DFT results

| formula | space group | system | method | result | measured |
|---|---|---|---|---|---|
| rock-salt CeSb | - | - | DFT-PBEsol | unit cell dimension a 6.263 angstrom; ρ 7.079 g/cm^3; average nearest-neighbor distance ⟨dNN⟩ 3.132 angstrom; shortest interatomic distance 3.132 angstrom | a = 6.4 Å (NaCl type (B1)) |
| Ta2Si | No. 140 | copper replacing silicon, 1/8 substitution | DFT-r2SCAN | unit cell dimension a 6.184 angstrom; lattice parameter c 5.019 angstrom; average bond length at the dopant site (10 nearest neighbors) 2.600 angstrom; relative change in mean atomic volume -0.084 % | - |
| cubic HgTe | No. 216 | - | DFT-r2SCAN | unit cell dimension a 6.579 angstrom | a = 6.461 Å (zinc-blende) |
| Pt4S3Te5 | P3m1 | Br substituting for Te (site 2 of 5), 1 in 20 | r2SCAN+D3(BJ) | unit cell dimension a 3.871 angstrom; lattice parameter c 20.58 angstrom; average bond length at the dopant site (3 nearest neighbors) 2.753 angstrom; relative change in mean atomic volume 0.059 % | - |
| Lu2C3N6 | R32 | - | DFT-HSE06 | unit cell dimension a 6.277 angstrom; lattice parameter c 14.88 angstrom | a = 6.273, c = 14.681 Å (293 K, diffraction) |
| Hg3ZnSeTe3 | No. 160 | antimony replacing tellurium (next to 4 Hg), 1/12 substitution | DFT-r2SCAN | unit cell dimension a 4.478 angstrom; lattice parameter c 44.41 angstrom; average bond length at the dopant site (4 nearest neighbors) 2.714 angstrom; relative change in mean atomic volume -0.511 % | - |
| HfZr3Sn2N2 | No. 156 | titanium replacing zirconium (site 1 of 3), 1/12 substitution | DFT-r2SCAN | unit cell dimension a 3.285 angstrom; lattice parameter c 14.56 angstrom; average bond length at the dopant site (3 nearest neighbors) 2.127 angstrom; relative change in mean atomic volume -0.949 % | - |
| Ag2SnBiTe4 | No. 10 | silicon replacing bismuth, 1/4 substitution | DFT-r2SCAN | unit cell dimension a 7.412 angstrom; lattice constant b 4.306 angstrom; lattice parameter c 7.456 angstrom; average bond length at the dopant site (6 nearest neighbors) 2.908 angstrom; relative change in mean atomic volume -2.334 % | - |
| CoPd3Ni4 | No. 12 | zinc replacing cobalt, 1/4 substitution | DFT-r2SCAN | unit cell dimension a 5.293 angstrom; lattice constant b 5.287 angstrom; lattice parameter c 7.587 angstrom; average bond length at the dopant site (12 nearest neighbors) 2.600 angstrom; relative change in mean atomic volume 0.389 % | - |
| Ge2SiN4 | No. 141 | - | DFT-r2SCAN | unit cell dimension a 5.701 angstrom; lattice parameter c 8.060 angstrom | - |
| ZnCN2 | C2 | Ge substituting for C, 1 in 8 | DFT-HSE06 | unit cell dimension a 8.968 angstrom; lattice parameter c 5.481 angstrom; average bond length at the dopant site (2 nearest neighbors) 1.665 angstrom; relative change in mean atomic volume 2.458 % | - |
| TiNi2Cu | No. 123 | platinum replacing nickel, x_Pt = 6.25% | DFT-r2SCAN | unit cell dimension a 3.053 angstrom; lattice parameter c 5.224 angstrom; average bond length at the dopant site (10 nearest neighbors) 2.600 angstrom; relative change in mean atomic volume 1.475 % | - |